## SnNi [P63/mmc]
DFT-HSE06 results
average volume per atom: 16.9 Å^3/atom
lab value: volume = 18.18 Å³/atom (diffraction)

## tetragonal SiS2 [I-42d], +2.25% uniaxial strain along [110]
DFT-PBEsol results
average volume per atom: 21.9 Å^3/atom
lab value: unstrained SiS2 (I-42d): volume = 21.34 Å³/atom (diffraction)